Computed values

Task: estimate the PBE result for zinc-blende ZnTe (-3% biaxial strain in the (110) plane, other dimensions held) (remark: doubtful).
Answer: mean high-frequency relative permittivity 8.876
Experimentally, unstrained ZnTe (zincblende, F-43m) has an electronic permittivity of 7.3.

Q: What does PBE give for CuAu-type InGaP2 (+1.5% biaxial strain in the (001) plane) (remark: doubtful)?
A: The mean high-frequency relative permittivity is 11.90.

Q: What does PBE give for the cesium thallium chloride CsTlCl2 (P-3m1, No. 164) (on the lattice of CsTlBr2)?
A: The mean high-frequency relative permittivity is 2.796, the n_avg (long-wavelength limit, mean over directions) is 1.672 and the birefringence Δn (n_e − n_o) is 0.006.

Task: estimate the r²SCAN+D3(BJ) result for the yttrium scandium indium nitride Y2ScInN4 (I-4m2, No. 119) (+4.5% biaxial strain in the (001) plane) (remark: doubtful).
Answer: mean high-frequency relative permittivity 8.629

Q: What does PBE+D4 give for matlockite-type SrFCl?
A: The mean high-frequency relative permittivity is 2.866, the n_avg (long-wavelength limit, mean over directions) is 1.693 and the birefringence Δn (n_e − n_o) is -0.018.
Experiment gives it an electronic permittivity of 2.71 (in the basal plane) and a refractive index of 1.651 (tetragonal, at 589 nm, in the basal plane).

Q: What does PBEsol give for the strontium zinc nitride Sr2ZnN2 (I4/mmm, No. 139) (remark: doubtful)?
A: The mean high-frequency relative permittivity is 6.451 and the n_avg (long-wavelength limit, mean over directions) is 2.540.

Q: What does PBEsol give for the gallium indium oxide GaInO3 (R3m, No. 160) (remark: doubtful)?
A: The mean high-frequency relative permittivity is 5.839 and the n_avg (long-wavelength limit, mean over directions) is 2.416.

Q: What does PBE give for γ-Si3N4 (Fd-3m)?
A: The mean high-frequency relative permittivity is 5.244, the n_avg (long-wavelength limit, mean over directions) is 2.290 and the birefringence Δn (n_e − n_o) is 0.000.
When Si3N4 (amorphous) is measured, the electronic permittivity is 4.2. When Si3N4 (amorphous, noncrystalline) is measured, the refractive index is 2.066 (at 413.3 nm).

Task: estimate the PBE result for orthorhombic Ag2SO4 (Fddd).
Answer: mean high-frequency relative permittivity 3.728 and n_avg (long-wavelength limit, mean over directions) 1.931
When it is measured, the refractive index is 1.758.

Task: estimate the RPBE result for 3C-SiC (F-43m, No. 216).
Answer: mean high-frequency relative permittivity 7.034, n_avg (long-wavelength limit, mean over directions) 2.652 and birefringence Δn (n_e − n_o) 0.000
Experimentally, it has an electronic permittivity of 6.52 (3C, 300 K) and a refractive index of 2.6446 (β, at 616 nm). Experimentally, SiC (phase not stated) has a size of the birefringence of 0.043 (single crystal, at 589 nm).

Q: What does PBEsol give for cubic SrSnO3 (Pm-3m, No. 221) (-1% uniaxial strain along [001])?
A: The mean high-frequency relative permittivity is 4.480 and the n_avg (long-wavelength limit, mean over directions) is 2.117.

Task: estimate the PBE result for the aluminum nitride AlN (Fm-3m, No. 225).
Answer: mean high-frequency relative permittivity 5.223, n_avg (long-wavelength limit, mean over directions) 2.285 and birefringence Δn (n_e − n_o) 0.000
Experimentally, AlN (P63mc) has an electronic permittivity of 4.6. Experimentally, AlN (phase not stated) has a refractive index of 2.2 (single crystal, approximate, nearly constant over 400-600 nm).